Calculated properties

Crystal  Space group  System  Method  Remark  Result  observed
C18H10Cl2O2S2  P-1  at 4 GPa  HSE06+D3  -  V/N 9.5 A^3/atom  C18H10Cl2O2S2 (P-1) at ambient pressure: volume 11.20 Å³/atom (130 K, diffraction)
PdSi  #12  -  r2SCAN meta-GGA  -  Debye characteristic temperature from elastic data 351.6 K  -
Ti8N  P42/mnm  -  PET-OMat-S (machine-learned potential)  -  formation enthalpy -0.37 eV/atom  -
Ba4Bi3LiO12  #229  uniaxial strain ε = +2% along [111]  DFT (PBEsol)  -  V/N 15.4 A^3/atom  -
Li2HgSiS3Se  Cc  -  SCAN0  -  theoretical band-gap energy 3.37 eV  -
LuO4Sb  #141  -  SCAN  -  optical transition energy (median) 8.803 eV  -
As2FeV  #26  uudd state  WC  -  magnetic moment per atom 0.00 μ_B/atom  -
AlB2  P6/mmm  -  WC  -  bulk modulus 192 GPa  bulk modulus 170 GPa
Al3MoNbNi3  #25  -  MACE-MPA-0 (machine-learned potential)  -  V/N 13.4 A^3/atom  -
Cl3NaSn  #8  -  TASK  -  theoretical band-gap energy 4.43 eV  -
CrI6LiRb2  #164  -  r2SCAN meta-GGA  doubtful: it includes the strain energy of another functional's geometry  formation enthalpy -1.37 eV/atom  -
Ba3Fe2O9Pb  #164  -  DFT (PBEsol)  not the ground state  lowest zone-centre optic mode frequency (negative when imaginary) -202.2 cm-1  -
C23H11F5Se2S2  #2  -  PBEsol+D3  -  formation enthalpy -0.09 eV/atom  -
CoHf2Ni3Si4  #8  applied [001]–[010] shear of +1.5%  DFT-LDA  -  electronic DOS in a window of about ±0.2 eV centered on the Fermi energy 0.684 states/eV per atom  -
PtO2  -  sheet  DFT-LDA  -  VBM depth below vacuum 7.10 eV  -
CaCuAsF  P4/nmm  -  HSE06 hybrid DFT  -  electronic DOS in a window of about ±0.2 eV centered on the Fermi energy 0.180 states/eV per atom  -
HfS6TaV  #148  R-3 configuration, 100% heteroatomic pairs  rev-vdW-DF2  -  electronic DOS in a window of about ±0.4 eV centered on the Fermi energy 0.446 states/eV per atom; spin polarization near the Fermi level 55.47 %; maximum local spin moment 1.444 μB; energy relative to the R3 ordering 0.405 meV atom⁻¹  -
Al4As4SZn  #160  -  r2SCAN meta-GGA  -  V/N 22.3 A^3/atom  -
Nb5PdTaTi  #71  +2.4% [100] uniaxial strain, lateral dimensions fixed  BEEF-vdW  -  electronic DOS in a window of about ±0.2 eV centered on the Fermi energy 1.431 states/eV per atom; strain energy 6.343 meV atom⁻¹; uniaxial stress σ (positive in tension) 4.979 GPa  -
TaZn  #129  -  r2SCAN+rVV10  -  electronic DOS in a window of about ±0.2 eV centered on the Fermi energy 0.784 states/eV per atom; mean Fermi velocity ⟨v_F⟩ 4.491 10⁵ m/s  -
NbMoTi2O8  C222  -4.5% biaxial strain in the (001) plane  DFT-LDA  doubtful: the average over energy may be far from the value at the Fermi level itself, and can even change the other way  electronic DOS in a window of about ±0.4 eV centered on the Fermi energy 0.443 states/eV per atom  -
I2OTe  #59  -  r2SCAN+D3(BJ)  -  V/N 33.2 A^3/atom  -
Hf5Sb4  #87  -  DFT-LDA  -  electronic DOS in a window of about ±0.2 eV centered on the Fermi energy 0.936 states/eV per atom  -
Li2YScSe4  P2/m  -  HSE06 hybrid DFT  -  theoretical band-gap energy 2.11 eV  -
AsNi6Ti  #123  constrained to the TiNi6Sb lattice  r2SCAN meta-GGA  -  mean nearest-neighbor separation 2.565 angstrom; avg. NN distance at the As site (12 neighbors) 2.568 angstrom  -
Ni4Pd  #12  -  WC  -  electronic DOS in a window of about ±0.2 eV centered on the Fermi energy 1.678 states/eV per atom; spin polarization near the Fermi level -80.89 %; maximum local spin moment 0.691 μB  -
IrLa6O12  #148  (0001) plane strained biaxially by +2%  HSE06 hybrid DFT  doubtful: the run may have ended in a false, metastable or unconverged electronic or spin state  magnetic moment per atom 0.05 μ_B/atom  -
O8TaTi3  #148  -  MACE-MPA-0 (machine-learned potential)  -  second-order elastic constant C44 121.8 GPa; Poisson's ratio (Hill) 0.320; isotropic aggregate V_P 7.620 km/s; polycrystalline transverse sound velocity 3.921 km/s; Debye characteristic temperature from elastic data 605.5 K  -
Al4TaZr  #216  -  PET-OMAD-S (machine-learned potential)  -  isotropic aggregate V_P 6.158 km/s; polycrystalline transverse sound velocity 3.771 km/s; Debye characteristic temperature from elastic data 489.1 K  -
Ni2Co3Ge  P-3m1  -  SCAN  -  magnetic moment per atom 1.04 μ_B/atom  -
BaFeP2Pt  #22  -  r2SCAN meta-GGA  -  bulk modulus 75 GPa  -
HgMgSeTe  #115  -  PET-OMat-S (machine-learned potential)  -  lowest zone-centre optic mode frequency (negative when imaginary) 24.57 cm-1  -